Computed values

BiLaCs2S4 (space group P2/m) by r2SCAN+D4 (remark: without LO-TO splitting) => highest phonon wavenumber at q = 0 (without LO–TO splitting) 258 cm^-1
Ga3AgSc2 (space group Pmm2), at 4 GPa by PET-OMat-S (machine-learned potential) (remark: without LO-TO splitting) => highest phonon wavenumber at q = 0 (without LO–TO splitting) 256 cm^-1
ZrGeO4 (space group I-4m2) by PBEsol (remark: without LO-TO splitting) => highest phonon wavenumber at q = 0 (without LO–TO splitting) 714 cm^-1 [observed: ZrGeO4 (I41/a): highest zone-centre phonon 802 cm⁻¹ (powder, Raman spectroscopy)]
InNi2PdSb (space group P3m1), at 10 GPa by HSE12 (remark: without LO-TO splitting) => highest phonon wavenumber at q = 0 (without LO–TO splitting) 306 cm^-1
Li2AlGaI8 (space group C2), -1.5% uniaxial strain along [001] by r2SCAN (remark: without LO-TO splitting) => highest phonon wavenumber at q = 0 (without LO–TO splitting) 340 cm^-1
Al3Ir2 (space group P-3m1) by MACE-MPA-0 (machine-learned potential) (remark: without LO-TO splitting) => highest phonon wavenumber at q = 0 (without LO–TO splitting) 340 cm^-1
Bi2Ca2Sr2S (space group I4/mmm), -4.5% uniaxial strain along [001] by PBEsol (remark: without LO-TO splitting) => highest phonon wavenumber at q = 0 (without LO–TO splitting) 382 cm^-1
Ge2S3 (space group R-3), +2% uniaxial strain along [0001] by rVV10 (remark: without LO-TO splitting) => highest phonon wavenumber at q = 0 (without LO–TO splitting) 275 cm^-1
AgNi3N (space group Pm-3m), -3% biaxial strain in the (001) plane by PET-OMat-S (machine-learned potential) (remark: without LO-TO splitting) => highest phonon wavenumber at q = 0 (without LO–TO splitting) 605 cm^-1
Al3PtTa2 (space group P3m1) by r2SCAN (remark: without LO-TO splitting) => highest phonon wavenumber at q = 0 (without LO–TO splitting) 359 cm^-1
GeSi2 (space group Imm2) by PBEsol (remark: without LO-TO splitting) => highest phonon wavenumber at q = 0 (without LO–TO splitting) 478 cm^-1
LiNbO3-type TiZnO3 by r2SCAN+D3(BJ)-ATM (remark: without LO-TO splitting) => highest phonon wavenumber at q = 0 (without LO–TO splitting) 788 cm^-1
AuCo2Si2 (space group P4/mbm) by PBEsol (remark: without LO-TO splitting) => highest phonon wavenumber at q = 0 (without LO–TO splitting) 414 cm^-1
HfCs2Br2I4 (space group C2/m), on the lattice of Tl2HfBr2I4 by r2SCAN (remark: without LO-TO splitting) => highest phonon wavenumber at q = 0 (without LO–TO splitting) 207 cm^-1
GaHfCo2 (space group P4/mmm), +3% biaxial strain in the (001) plane, other dimensions held by HSE06 (remark: without LO-TO splitting) => highest phonon wavenumber at q = 0 (without LO–TO splitting) 218 cm^-1
AlTa8 (space group I4/mmm), +1% biaxial strain in the (001) plane, other dimensions held by PBEsol (remark: without LO-TO splitting) => highest phonon wavenumber at q = 0 (without LO–TO splitting) 285 cm^-1
ZrAgAl (space group P-6m2), -1.5% uniaxial strain along [0001] by HSE06 (remark: without LO-TO splitting) => highest phonon wavenumber at q = 0 (without LO–TO splitting) 300 cm^-1
Zn3CdTeSSe2 (space group Amm2) by Stillinger-Weber (force field) (remark: without LO-TO splitting) => highest phonon wavenumber at q = 0 (without LO–TO splitting) 403 cm^-1
alpha-KrF2 (space group I4/mmm), at 4 GPa by r2SCAN+D3(BJ) (remark: without LO-TO splitting) => highest phonon wavenumber at q = 0 (without LO–TO splitting) 500 cm^-1
CoFe2 (space group P-3m1) by HSE06 (remark: without LO-TO splitting) => highest phonon wavenumber at q = 0 (without LO–TO splitting) 302 cm^-1
AuBr (space group C2/m), on the lattice of AuI by rVV10 (remark: without LO-TO splitting) => highest phonon wavenumber at q = 0 (without LO–TO splitting) 194 cm^-1
IrRuZrSc (space group F-43m) by PBEsol (remark: without LO-TO splitting) => highest phonon wavenumber at q = 0 (without LO–TO splitting) 264 cm^-1
Cd3HgSTe3 (space group Pm), at 3 GPa by Stillinger-Weber (force field) (remark: without LO-TO splitting) => highest phonon wavenumber at q = 0 (without LO–TO splitting) 357 cm^-1
SO3 (space group P21/c) by r2SCAN+D3(BJ) (remark: without LO-TO splitting) => highest phonon wavenumber at q = 0 (without LO–TO splitting) 1527 cm^-1